compound, space group, case, measured, theory, remark, result
Al2Ga2P3Sb, "P3m1, no. 156", -, -, SevenNet-0 (machine-learned potential), -, mean atomic volume 22.6 Å3/atom
strontium calcium silicide SrCa2Si, "P4/mmm, no. 123", -, -, PBEsol, -, mean atomic volume 32.9 Å3/atom
CdSrAsI, "R-3m, no. 166", "(0001)-plane biaxial strain: +2%, cell clamped out of plane", -, r2SCAN+D3(BJ), without LO-TO splitting, highest phonon wavenumber at q = 0 (without LO–TO splitting) 178 1/cm
yttrium titanium niobium silicide Y2TiNbSi2, "P-4m2, no. 115", -, -, PBEsol, without LO-TO splitting, highest phonon wavenumber at q = 0 (without LO–TO splitting) 313 1/cm
NbRuMo4 intermetallic, "Cmm2, no. 35", -, -, r2SCAN, -, DOS within ~0.2 eV of EF 0.950 states/eV per atom; direction-averaged ωp 5.635 eV; direction-averaged resistivity scaling figure of merit (ρ0λ) 8.289 10⁻¹⁶ Ω m²
TaPSe, "Immm, no. 71", -, -, r2SCAN, without LO-TO splitting, highest phonon wavenumber at q = 0 (without LO–TO splitting) 348 1/cm
CuCdHgAs2O8, P1, -, -, r2SCAN+D3(BJ), doubtful, hole effective mass (harmonic mean over directions) 2.451 m₀
cadmium zinc selenide Cd3Zn4Se7, "R3m, no. 160", under biaxial strain of +2% in the (0001) plane, -, r2SCAN, -, theoretical band gap Eg 1.23 eV
Mn3HgS3Te, Pmm2, -, -, r2SCAN, not the ground state; without LO-TO splitting, highest phonon wavenumber at q = 0 (without LO–TO splitting) 286 1/cm
Cu2MgSiSe4, "I-42m, no. 121", -, -, r2SCAN, -, hole effective mass (harmonic mean over directions) 0.441 m₀
silver gallium selenide, "P-4m2, no. 115", "ε_[110] = +2.4%, uniaxial", "unstrained AgGaSe2 (I-42d): thermal conductivity 1.1 W/(m K) (single crystal, in the basal plane), thermal conductivity 1 W/(m K) (single crystal, along c); unstrained AgGaSe2 (I-42d): thermal conductivity 1.1 W/(m K) (295 K, earlier value)", PBEsol, -, lowest ω_opt(Γ) (< 0 if imaginary) 39.53 1/cm; mean κ_lat (T = 300 K) 1.832 W m⁻¹ K⁻¹; lattice thermal conductivity perpendicular to the c axis at 300 K 2.060 W m⁻¹ K⁻¹; lattice thermal conductivity κL along c at 300 K 1.375 W m⁻¹ K⁻¹; average κL at 300 K (isotopically pure) 1.841 W m⁻¹ K⁻¹
AlInBP3, "Cm, no. 8", -, -, DD-PBE0, -, theoretical band gap Eg 1.15 eV
ScCuHfS4, Imma, -, -, PBEsol, -, G_Hill 36.47 GPa; VRH-averaged elastic modulus E 96.47 GPa; Poisson's ratio from the Hill-averaged bulk and shear moduli 0.323; polycrystalline longitudinal sound velocity 5.234 km s⁻¹; transverse elastic wave velocity in the polycrystal 2.679 km s⁻¹; θD from the mean sound velocity 332.6 K
MgHg2Se2Te, "I-4m2, no. 119", -, -, PET-MAD-S 1.6 (machine-learned potential), -, mean atomic volume 30.4 Å3/atom
Mo2MnVPt4 intermetallic, "Cmmm, no. 65", -, -, AM05, doubtful: it includes the strain energy of another functional's geometry, formation energy from the elements -0.33 eV per atom
Sc2S2Te, "Immm, no. 71", -, -, LDA, doubtful: it includes the strain energy of another functional's geometry, formation energy from the elements -1.78 eV per atom
Mo5RuPtAl, Pmm2, -, -, PBEsol, -, θD from the mean sound velocity 444.3 K
BaSr2Mg intermetallic, "Fm-3m, no. 225", -, -, r2SCAN, -, "density 3.119 g cm⁻³; ⟨dNN⟩ 3.876 angstrom; unit-cell edge length a 8.952 angstrom; ⟨dNN⟩ (Sr site, 8-fold coordination) 3.876 angstrom"
hafnium niobium nitride HfNbN2, "P-6m2, no. 187", 1/1 SL, -, rMGGAC, -, DOS within ~0.4 eV of EF 0.345 states/eV per atom
Zr3NiAgCuAl3, P-6, -, -, HSE06, -, theoretical band gap Eg 0.00 eV
mercury magnesium selenide HgMg3Se4, "P-43m, no. 215", -, -, PET-OMat-S (machine-learned potential), -, G_Hill 14.55 GPa; VRH-averaged elastic modulus E 39.27 GPa; elastic stiffness c11 54.81 GPa; elastic stiffness c12 37.80 GPa; elastic stiffness c44 20.85 GPa; Poisson's ratio from the Hill-averaged bulk and shear moduli 0.349
Sc2La2Ge2N, "I4/mmm, no. 139", -, -, LDA (VWN), -, theoretical band gap Eg 0.00 eV
In7N3As3Sb, "Imm2, no. 44", -, -, WC, -, theoretical band gap Eg 0.00 eV
Heusler AlPd2Zr, "Fm-3m, no. 225", under biaxial strain of +1% in the (001) plane, -, MACE-MPA-0 (machine-learned potential), -, lowest ω_opt(Γ) (< 0 if imaginary) 89.55 1/cm
TiGeO4, "Cmmm, no. 65", -, -, HSE06, doubtful: it includes the strain energy of another functional's geometry, formation energy from the elements -2.48 eV per atom
sodium scandium bismuth oxide NaSc2BiO6, "R3, no. 146", -, -, r2SCAN, doubtful, hole effective mass (harmonic mean over directions) 4.957 m₀
ZrSiC2, "P63mc, no. 186", -, -, PET-OMat-S (machine-learned potential), -, G_Hill 55.41 GPa; VRH-averaged elastic modulus E 149.2 GPa; elastic stiffness c11 262.1 GPa; elastic stiffness c12 98.94 GPa; elastic stiffness c13 122.9 GPa; elastic stiffness c33 242.3 GPa
CsKPdC2, P3m1, -, -, LDA, -, lowest ω_opt(Γ) (< 0 if imaginary) 37.49 1/cm
ZnCu2SiS2Se2, "Fmm2, no. 42", under biaxial strain of -3% in the (001) plane, -, r2SCAN, -, E_strained − E_unstrained 11.54 meV atom⁻¹; mean in-plane stress (negative in compression) -3.255 GPa
scandium indium aluminum nitride ScIn2AlN4, "P2/m, no. 10", -, -, r2SCAN, -, hole effective mass (harmonic mean over directions) 0.467 m₀
Ba2InPO6, Fm-3m, on the lattice of Ba2InSbO6, -, r2SCAN, -, "⟨dNN⟩ 2.094 angstrom; ⟨dNN⟩ (P site, 6-fold coordination) 1.818 angstrom"
PdTl2ClBr3, "Amm2, no. 38", -, -, PBEsol, -, average electron effective mass 0.65 m₀